Curie-Weiss temperature: calculated and measured

PbCrO(BO3) (Pnma). Measurements give -45 K. Calculations give 3.3 K with r2SCAN+U.

MoO(PO4) (P4/n). In the lab it is -6 K (give or take 1, along c, from the magnetic susceptibility, on a single crystal) and -4 K (give or take 1, in the basal plane, from the magnetic susceptibility, on a single crystal). Calculations give 8.2 K with r2SCAN+U+rVV10.

trirutile Cr2WO6. In the lab it is -196 K and -191 K (from the magnetic susceptibility, on a powder). Calculations give -27 K with r2SCAN+U.

CaFeF5 (P21/c). Experiment gives -202 K (powder, magnetic susceptibility). Calculations give -146 K with r2SCAN+U.

K2MnF5·H2O (P21/m). Experiment gives -295 K (Curie-Weiss fit, high-temperature region, magnetic susceptibility). Calculations give -143 K with r2SCAN+U.

Mn(IO3)2 (P21). Measurements give -10.2 K (by magnetic susceptibility, on a powder). Calculations give -32 K with DFT-r2SCAN.

CsMnBr3 (P63/mmc). Measurements give -167 K (CsNiCl3 type, from 195 to 297 K data, magnetic susceptibility). Calculations give -105 K with r2SCAN+U+rVV10.

(NH4)2Fe(SO4)2·6H2O (P21/c). Experiment gives -3 K (Curie-Weiss fit to paramagnetic susceptibility) and 2 K. Calculations give 0.019 K with r2SCAN+U+rVV10.